Calculated properties

Calculations on BaCdSi in P4/nmm, No. 129 with r²SCAN+rVV10 yield a net spin moment of 0.00 Bohr magnetons per atom.

With Boltzmann equation in PET-OMat, on a structure that the potential relaxed and DFT didn't, we obtain for Mg2ZnVO4 in P4/mmm (temperature: 300) an off-diagonal share of the lattice thermal conductivity at 300 K in an MLIP-based BTE calculation of 4.88 %, a relative weight of the four-phonon channel in the scattering of phonons that carry heat, from MLIP-based Boltzmann transport at 300 K of 9.7 %, a Λ50 at 300 K (phonon BTE, MLIP) of 50.1 nm, a κ_lat (a axis, 300 K, MLIP-BTE) of 12.03 W m-1 K-1, a lattice thermal conductivity along the b axis at 300 K from the Boltzmann transport equation with a machine-learning potential of 12.03 W m-1 K-1 and a c-axis phonon thermal conductivity κph at T = 300 K (Boltzmann transport equation, MLFF) of 11.77 W m-1 K-1.

Calculations on ordered Sr₀.₅Ca₀.₅In₂SbAs in P2₁/m, No. 11 with HSE06+D3 yield a theoretical bandgap energy of 0.17 eV.

With r2SCAN, we obtain for C₃O₂Zr₈ in C2/m, No. 12 a bulk modulus B0 of 170 GPa.

Calculations on Al₂Y in P6/mmm, No. 191 with r2SCAN yield a theoretical bandgap energy of 0.00 eV. In the lab, Al2Y (Fd-3m) shows a band gap of 0 eV (a metal, no gap).

Calculations on Cd₃Sb₄Sr₃ in I4̄3d, No. 220 with r2SCAN yield a theoretical bandgap energy of 0.76 eV.

With r²SCAN+rVV10, we obtain for Cs₄SiTe₄ in P4̄3n, No. 218 a theoretical density of 4.16 g/cm^3, an energy above the lowest-energy combination of other phases of -10 meV/atom and a cohesion energy of 3.04 eV atom⁻¹.

With r2SCAN, we obtain for AgCsGePt₉Sb₂ in Amm2, No. 38 a r2SCAN resistivity of a square wire of width 8 nm at 300 K of 36.0 μΩ cm.